Computed values

Q: What does r²SCAN+rVV10 give for thiogallate-type cadmium aluminum selenide?
A: The κL along the highest-κ direction at 300 K (r2SCAN, BTE) is 4.85 W m⁻¹ K⁻¹.

Task: estimate the HSE06 result for perovskite barium zirconium sulfide in Pnma.
Answer: theoretical Eg^dir 1.80 eV and theoretical band gap with SOC 1.75 eV
In experiments on it, the band gap is 1.73 eV (perovskite, direct, UV-Vis and photoluminescence) and the band gap is 1.92 eV (single crystal, 295 K, band-to-band photoluminescence).

Q: What does r2SCAN give for Ga₂Pd₃Sr in P6/mmm?
A: The compression modulus is 111 GPa.

Task: estimate the r2SCAN result for Bi₄Nd₅Te in I4/m.
Answer: minimum over directions of the r2SCAN phonon-limited resistivity ρ at 300 K 28.75 micro-ohm cm

Q: What does r2SCAN give for the (221) surface of A15 Mo3Ga in Pm-3n?
A: The specific surface energy is 3.04 J m⁻².

Q: What does r2SCAN give for GaMn₂V in Fm3̄m?
A: The cell volume per atom is 13.8 Å³ per atom.
In experiments on it, the volume is 14.15 Å³/atom (diffraction).

Task: estimate the r²SCAN+rVV10 result for Bi₁₆Te₃ in R3̄m.
Answer: ρ 9.24 g/cm³, formation energy with respect to competing phases 3 meV per atom, E_coh 2.61 eV per atom and density of states at the Fermi level 0.06 per eV per atom

Q: What does r2SCAN give for ordered Sr₀.₂₅Ca₀.₇₅O in R3̄m?
A: The ρ is 3.87 g/cm³, the formation energy with respect to competing phases is 21 meV per atom and the E_coh is 5.56 eV per atom.